First-principles data

Pt₂NiAg (R-3m), (11-20) surface, t_film = 8.2 Å by HISS => vacuum work function 4.41 eV
Ru₄RhAl₅ (P4/m), (101) surface, t_film = 10.8 Å by DFT-PBEsol => vacuum work function 4.35 eV
Ag₂PdSn (P-6m2), (11-20) surface, t_film = 4.5 Å by hybrid DFT (HSE06) => vacuum work function 4.38 eV
Sc₃Ir₂Cu (Cmmm), (100) surface, t_film = 4.6 Å by DFT (LDA) => vacuum work function 3.20 eV
MgIr₂Sn₂, (10-10)-cut slab, approximately 12 Å thick, indexed in the ordered unit cell, with Pt on the outermost Ir sites by optB88-vdW => vacuum work function 4.79 eV
PtNiCu3 (Imm2), (010) surface, 5.3 Å film by DFT-PBEsol => vacuum work function 5.01 eV
CaScPt2Ga2 (P-3m1), (11-20) surface, 6.6 Å film by DFT-PBEsol => vacuum work function 3.70 eV
Mg₃PtPd, (001)-cut slab, approximately 9 Å in thickness, {110}-oriented with respect to the parent tetragonal axes by hybrid DFT (HSE06) => vacuum work function 4.10 eV
Pd₂CuIn (I4/mmm), (100) surface, t_film = 10.1 Å by r2SCAN+SOC (remark: doubtful) => vacuum work function 4.48 eV
diyttrium carbide (P-3m1), (11-20) surface, t_film = 5.3 Å by r2SCAN+SOC => vacuum work function 2.96 eV; vs experiment: Y2C (R-3m): work function = 2.9 eV (polycrystal, photoelectron spectroscopy)
Pd₆CuAl₂ (Fmmm), (001) surface, t_film = 18.2 Å by HSE03 => vacuum work function 4.78 eV
BaIrSnGe (P4/nmm), (100) surface, t_film = 10.5 Å by MS-B86bl => vacuum work function 2.68 eV
Zr₃AuC (Cmcm), (110) surface, t_film = 9.7 Å by DFT (r2SCAN) => vacuum work function 3.13 eV
BaLaAu₄, (11-20)-cut slab, approximately 7 Å thick, indexed in the ordered unit cell, with Pt on the outermost Au sites by DFT-PBEsol => vacuum work function 3.65 eV
Y4AuAl3 (P4/mmm), (110) surface, 7.6 Å film by TM => vacuum work function 3.67 eV
BaLa₂Zn₃ (P4/mmm), (110) surface, t_film = 8.0 Å by r2SCAN+SOC => vacuum work function 2.81 eV